compound & space group & system & theory & remark & result & experiment \\
\hline
V$_2$TiTa$_3$C$_6$ & P3m1 & Ge on the C site (site 2 of 6), 1 of 24 replaced & PET-OMAD-S (machine-learned potential) & - & substitutional energy 3.82 eV & - \\
Ni$_5$Ta$_2$ & C2/c & neutral Ta self-interstitial, calculated in a cell of 28 atoms & r²SCAN & - & DOS near E$_F$ (about ±0.4 eV) 0.654 states/eV per atom & - \\
Cu$_3$Ag$_4$ & R-3m & neutral Cu-site vacancy (next to 12 Cu), calculated in a cell of 28 atoms & r²SCAN & - & DOS near E$_F$ (about ±0.4 eV) 0.275 states/eV per atom & - \\
GaMnNi$_2$ & I4/mmm & (100) facet, 3.7 Å thick & r²SCAN & - & work function φ 4.26 eV & - \\
Cr$_4$Ta$_4$Ti$_3$Hf & P2/m & - & GGA-PBEsol & - & DOS near E$_F$ (about ±0.4 eV) 0.964 states/eV per atom; arithmetic mean of the Voigt and Reuss shear moduli 62.69 GPa; E$_{VRH}$ 169.5 GPa; highest Γ-point phonon frequency of the simulation cell 382.3 cm⁻¹; mixing enthalpy with respect to Imma TiTaCr and Imma HfTaCr 5.571 meV per atom; isotropic Poisson ratio (VRH) 0.352 & - \\
Ca$_2$SnO$_4$ (calcium orthostannate) & Pbam & Si on the Sn site, 1 of 4 replaced & HSE & - & cell parameter a 5.700 Å; cell length b 9.597 Å; lattice parameter c 3.203 Å; average of the 6 shortest interatomic distances from the doping site 1.881 Å; relative change in mean atomic volume -3.853 % & - \\
Pd19PtAl8 & C2 & - & GGA-PBEsol & - & DOS near E$_F$ (about ±0.4 eV) 0.371 states/eV per atom & - \\
Ga$_4$B$_2$N$_4$AsP & Cm & - & r²SCAN & - & polycrystalline transverse sound velocity 4.579 km/s; elastic Debye temperature θ$_D$ 662.0 K & - \\
Co$_3$NbTi$_2$ & Imma & (001) facet, 17.6 Å thick & GGA-PBEsol & - & work function φ 4.30 eV & - \\
CoLa$_3$ & Pnma & (001) facet, 16.2 Å thick & AM05 & - & calculated electronic band gap 0.00 eV & bulk CoLa3 (Pnma): band gap = 0 eV (a metal, no gap) \\
BiAgSrBa & F-43m & - & LDA & doubtful: it includes the strain energy of another functional's geometry & ΔE$_f$ -0.62 eV per atom & - \\
CdZn$_3$Ag$_4$Sc$_8$ & Fmm2 & - & r²SCAN & - & DOS near E$_F$ (about ±0.4 eV) 0.796 states/eV per atom; mixing enthalpy with respect to Pmma Sc$_2$AgZn and Pmma Sc$_2$AgCd 6.360 meV per atom & - \\
InCu$_3$Au & Imma & (001) facet, 12.7 Å thick & GGA-PBEsol & - & calculated electronic band gap 0.00 eV & - \\
GaIn$_7$As$_8$ & P2 & Ge on the As site (site 4 of 4), 1 of 16 replaced & GGA-PBEsol & - & substitutional energy 1.05 eV & - \\
ThSrBr$_6$ & Pmma & 2D sheet, 1-layer slab & rev-vdW-DF2 & - & VBM depth below vacuum 6.78 eV & - \\
Zn$_2$AgPd & Fm-3m & (110) facet, 8.7 Å thick & TM & doubtful: it includes the strain energy of another functional's geometry & surface energy γ 1.45 J/m² & - \\